HfB (Fm-3m, no. 225), at the lattice parameters of HfC by AM05 -> calculated band gap 0.00 eV [lab value: unstrained HfB (cubic, Fm-3m): band gap 0 eV (a metal, no gap)]
AlNbO2 (R-3m, no. 166) by PBEsol -> formation energy -1.85 eV/atom
ordered Si0.5Ge0.5 (P2_1/m, no. 11), biaxial ε_∥ = +2.4%, (001) plane by r²SCAN -> calculated smallest direct gap 0.642 eV
ordered Mg0.25Zn0.75O (Pm, no. 6), 42% unlike-species pairs, Pm ordering by LDA -> volume 11.4 Å³/atom
HfZr2CrN4 (C2/m, no. 12) by PBEsol -> formation energy -1.57 eV/atom
In3NPAs (P3m1, no. 156) by PBEsol -> bulk modulus 72 GPa
In3Al2As4Bi (R3m, no. 160) by PBE -> calculated band gap 0.00 eV
ordered Mg0.5Zn0.5O (R-3m, no. 166), -3% uniaxial strain parallel to [0001] by HSE06@PBE -> calculated band gap 4.62 eV [lab value: Mg0.5Zn0.5O (alloy, P63mc): band gap 4.5 eV (film)]
WRe3O12 (Pmm2) by BLYP (remark: doubtful) -> density of states within about 0.4 eV of the Fermi level 0.339 states/eV per atom
NbW2 (Fmmm, no. 69) by rev-vdW-DF2 -> density of states within about 0.2 eV of the Fermi level 0.453 states/eV per atom, mean Fermi velocity 8.164 10⁵ m/s
Ba2SrTi3O9 (Pm, no. 6), biaxial ε_∥ = +2.4%, (001) plane by LDA -> calculated band gap 1.72 eV
InAlO3 (R3c, no. 161) by PW91 (remark: doubtful: it includes the strain energy of another functional's geometry) -> formation energy -2.25 eV/atom